Formula; Space group; Case; Functional; Mean atomic volume [Å3/atom]; experiment
Ga1 Pd1 Ru1 Zn1; F-43m; -; PBEsol; 13.5; -
In5Ga2P3As4; R3m; -; PET-MAD-S 1.6 (machine-learned potential); 25.7; -
Al2 Ga1 N3; P4/nmm; +2.4% (110) biaxial strain; BLYP; 9.4; -
Sc3ZrSn2; P-4m2; -; r2SCAN; 23.7; -
Ir7 Ni1; Fm-3m; -; optB86b-vdW; 14.1; -
Ga1 Nb1 Ni1; F-43m; -; PBEsol; 15.3; -
SrCa2P2; P-3m1; -; MS2; 28.6; -
LaCu2Ni3; P6/mmm; -; HSE06; 14.7; -
Pb1 S1 Se1 Sn1; R3m; -; SevenNet-0 (machine-learned potential); 27.6; -
N1 W1 Zr1; Imma; -; r2SCAN; 13.5; -
triclinic CaGe2O5; -; +1% (100) biaxial strain; PBEsol; 11.5; unstrained CaGe2O5 (P-1): volume 11.35 Å³/atom (diffraction)
As1 Ga2 In4 P3 Sb2; P1; -; HSE06; 27.0; -